Ti2AgCu in P4mm, -0.75% biaxial strain in the (001) plane / DFT (PBE) / density of states at the Fermi level: 0.605 states/eV per atom / Fermi-surface average of v_F: 3.876 10⁵ m/s / energy relative to the unstrained structure: 0.649 meV atom⁻¹ / mean in-plane stress (negative in compression): -0.901 GPa
AlCoTa2 in Pmmm, no. 47 / PET-OMat-S (machine-learned potential) / cell volume per atom: 15.4 Å³ per atom
Sn2Sb2Te5 in R3m, +2% biaxial strain in the (0001) plane / r2SCAN+rVV10 / a-axis lattice constant: 4.427 Å / c: 53.66 Å / density: 6.121 g/cm³ / mean nearest-neighbour (NN) spacing: 3.035 Å / minimum first-shell coordination distance d_min of Te: 2.987 Å / longest center-to-vertex distance in the Te coordination polyhedron: 3.368 Å
O3TiY in Pm-3m, no. 221 / PET-OMat-S (machine-learned potential) (remark: without LO-TO splitting) / maximum zone-center phonon frequency (no LO-TO splitting): 676 cm⁻¹ [lab value: O3TiY (Pnma): highest zone-centre phonon 650 cm⁻¹ (single crystal, 80 K, polarized Raman scattering)]
Cs2AgTaS4 in Fddd / DFT (PBEsol) / a-axis lattice constant: 5.876 Å / lattice parameter b: 14.07 Å / c: 24.40 Å / density: 4.496 g/cm³ / mean nearest-neighbour (NN) spacing: 2.627 Å / minimum first-shell coordination distance d_min of Ta: 2.289 Å [lab value: a = 5.976, b = 14.098, c = 24.61 Å (diffraction, on the paper's own axes)]
PbSi3C4 in Pmm2 / DFT (PBEsol) / directional harmonic mean hole mass ⟨1/m_h*⟩⁻¹: 0.664 m_e / Hill shear modulus: 139.3 GPa / Young's modulus (Voigt–Reuss–Hill average): 334.5 GPa / Poisson's ratio from the Hill-averaged bulk and shear moduli: 0.201 / polycrystalline P-wave velocity: 7.941 km s⁻¹
Hg2O3Te in Pma2, no. 28, external pressure of 0.5 GPa / r2SCAN+D3(BJ) / longest center-to-vertex distance in the O coordination polyhedron: 2.193 Å / relative volume change: -2.384 %
beta-Sb2Te3 / SevenNet-0+D3(BJ) (machine-learned potential) / cell volume per atom: 30.6 Å³ per atom [lab value: Sb2Te3 (R-3m): volume 31.24 Å³/atom (diffraction)]
CuInO2 in P3m1, no. 156, +1% [0001] uniaxial strain / PET-OMAD-S (machine-learned potential) / cell volume per atom: 13.7 Å³ per atom [lab value: unstrained CuInO2 (R-3m): volume 13.60 Å³/atom (diffraction)]
RhTi in R-3m, no. 166 / LAK / calculated bandgap energy: 0.00 eV [lab value: RhTi (phase not stated): band gap 0 eV (a metal, no gap)]
C2SiZr in P63mc, no. 186, -2.25% [0001] uniaxial strain / r2SCAN+D3(BJ) / calculated bandgap energy: 1.17 eV
GeSe2 in Fdd2, no. 43, +2.25% equibiaxial strain in (001) / r2SCAN meta-GGA (remark: doubtful) / directional harmonic mean hole mass ⟨1/m_h*⟩⁻¹: 3.224 m_e
As2GeS2Te2 in Imm2, no. 44 / DFT (PBE) / cell volume per atom: 27.4 Å³ per atom
O4SiTi in P2, no. 3, +1.6% [010] uniaxial strain / rigid-ion Morse (force field) / cell volume per atom: 15.8 Å³ per atom
rhombohedral BaTiO3 in R3m, +0.8% uniaxial strain along [0001] / DFT (PBEsol) / energy relative to the unstrained structure: 0.502 meV atom⁻¹ / σ (uniaxial, tension positive): 1.831 GPa
LiO3Ta in R-3c, no. 167, -1% [0001] uniaxial strain / DFT (PBEsol) / cell volume per atom: 10.6 Å³ per atom [lab value: unstrained LiO3Ta (R3c): volume 10.57 Å³/atom (293 K, diffraction)]
BiLaO6Ru2 in R32, no. 155 / HSE06 hybrid DFT / largest local magnetic moment (spin contribution): 0.793 Bohr magnetons
cinnabar-type HgTe / revPBE / C33: 42.06 GPa / C44: 7.98 GPa / Poisson's ratio from the Hill-averaged bulk and shear moduli: 0.324 / polycrystalline P-wave velocity: 2.084 km s⁻¹ / transverse wave speed c_T in a polycrystalline solid: 1.065 km s⁻¹ / Debye temperature Θ_D from the average sound velocity: 110.4 K [lab value: HgTe (F-43m): Poisson's ratio 0.35 (290 K, Hill average from single-crystal stiffnesses), longitudinal speed of sound 2.76 km/s (298 K); HgTe (sphalerite, F-43m): Debye temperature 141 K]
CsNC in Amm2, on the lattice of CsNO / MACE-MPA-0 (machine-learned potential) (remark: doubtful: it relaxed to a cell whose proportions differ from the given one's by over 8%; without LO-TO splitting) / maximum zone-center phonon frequency (no LO-TO splitting): 2130 cm⁻¹
GaN5Sc3Y in Cm, no. 8, fixed YSc3InN5 cell / DFT-LDA / calculated E_g^dir: 1.145 eV
GeSi3 in P3m1, at 1 GPa / DFT (PBEsol) / relative volume change: -1.099 %
SiSn in I-4m2 / PET-OMat-S (machine-learned potential) / formation energy: 0.39 eV/atom
CGe2Si2Sn in I-4m2, no. 119, +0.8% equibiaxial strain in (001) / DFT (PBEsol) / cell volume per atom: 19.0 Å³ per atom
CrO3Pb in Pm-3m, no. 221 / DFT-LDA (remark: not the ground state) / calculated bandgap energy: 0.00 eV
Co2IrNiAs2 in P-62m, +1% biaxial strain in the (0001) plane / DFT (PBE) / cell volume per atom: 13.2 Å³ per atom
Cd2S8SeTeZn8 in Pm, no. 6, +1.5% [100] uniaxial strain / DFT (PBEsol) / directional harmonic mean hole mass ⟨1/m_h*⟩⁻¹: 0.306 m_e / energy relative to the unstrained structure: 1.011 meV atom⁻¹ / σ (uniaxial, tension positive): 1.140 GPa
Mo3ReS5Se3 in Pm, no. 6 / GFN1-xTB (tight binding) (remark: doubtful: it relaxed to a cell whose proportions differ from the given one's by over 8%; without LO-TO splitting) / maximum zone-center phonon frequency (no LO-TO splitting): 389 cm⁻¹
GePt in R-3m, no. 166 / DFT (PBEsol) / DOS near E_F (about ±0.2 eV): 0.455 states/eV per atom / Fermi-surface average of v_F: 3.435 10⁵ m/s
ordered InP0.2As0.8 in R3m, no. 160 / GFN1-xTB (tight binding) / cell volume per atom: 27.8 Å³ per atom
O4SiZr in F-43m, no. 216 / DFT (PBE) / bulk elastic modulus: 103 GPa [lab value: O4SiZr (zircon, I41/amd): bulk modulus 227 GPa (single crystal, 298 K, assumed K' of 6.5; data considered anomalous, high-pressure X-ray diffraction)]
AsB2N in P3m1, no. 156 / GFN1-xTB (tight binding) / cell volume per atom: 9.8 Å³ per atom
HfNbSi4Ti2 in Pmmm, no. 47, biaxially strained by +1.5% in the (100) plane, cell otherwise fixed / MACE-MPA-0 (machine-learned potential) / energy relative to the unstrained structure: 6.423 meV atom⁻¹ / mean in-plane stress (negative in compression): 4.201 GPa